Simulation summary

r²SCAN+rVV10 gives Te₄SO₄ (space group #2) (without spin polarization) a calculated energy band gap of 0.00 eV.
r²SCANh predicts that tetragonal Rh₂CuO₄ has a calculated energy band gap of 0.93 eV.
DFT-HSE06 gives InMn₂Cd₂BiTe₄ (space group #44) a calculated energy band gap of 1.16 eV.
DFT-HSE06 gives K₂Si₂O₅·3H₂O (space group #155) a calculated energy band gap of 6.24 eV.
DFT-HSE06 predicts that K₂O (space group #189) has a calculated energy band gap of 3.42 eV.
r²SCAN+rVV10 predicts that Nb₅N₄ (space group #157) has a calculated energy band gap of 0.00 eV. Experiment gives NbN0.8 (alloy, tetragonal, I4/mmm) a band gap of 0 eV (a metal, no gap).
DFT-r2SCAN gives Ru₃Sr₅ (space group #147) a calculated energy band gap of 0.00 eV.
DFT-HSE06 gives RhPS (space group Pca21) a calculated energy band gap of 2.23 eV.
DFT-r2SCAN gives TaTi₂Cu₃O₈ (space group #10) a calculated energy band gap of 1.12 eV.
DFT-HSE06 predicts that orthorhombic perovskite NbRbO₃ has a calculated energy band gap of 3.76 eV.
DFT-r2SCAN predicts that Y₃N (space group #194) has a calculated energy band gap of 0.00 eV.
DFT-HSE06 predicts that VScO₄ (space group #14) has a calculated energy band gap of 4.70 eV. Experiment gives VScO4 (I41/amd) an optical gap of 3.49 eV (77 K, lowest band of the luminescence excitation spectrum).
DFT-r2SCAN gives Al₂SrSb₂O₇ (space group #155) a calculated energy band gap of 3.73 eV.
DFT-HSE06 predicts that CrZn₂CdN₄ (space group #82) has a calculated energy band gap of 1.41 eV.
G0W0 with spin-orbit coupling predicts that AlGa₂SbSe₃ (space group #8) has a calculated energy band gap of 0.97 eV.
HSE06+D3 gives Cu2Se3 (space group P21/m) a calculated energy band gap of 0.00 eV.
DFT-r2SCAN gives Ti2RhCu2Ge2Si2 (space group Cmcm) a calculated energy band gap of 0.00 eV.
DFT-r2SCAN predicts that BeFe₃WTi (space group #186) has a calculated energy band gap of 0.00 eV.
DFT-r2SCAN predicts that TaHfC₂ (space group #166) has a calculated energy band gap of 0.00 eV.
DFT-r2SCAN predicts that Co₁₅CrY₈ (space group #166) has a calculated energy band gap of 0.00 eV.
DFT-r2SCAN gives AuMn (space group #123) a calculated energy band gap of 0.00 eV. Experiment gives AuMn (phase not stated) a band gap of 0 eV (metallic, no gap).
DFT-r2SCAN predicts that BiTiLa (space group #129) has a calculated energy band gap of 0.00 eV.
DFT-HSE06 gives NiO (space group #194) a calculated energy band gap of 4.37 eV. Measurements on NiO (phase not stated) find a band gap of 3.7 eV (from high-temperature measurements, conductivity and photoconductivity).
DFT-r2SCAN gives GaBN2 (space group P21) a calculated energy band gap of 3.56 eV.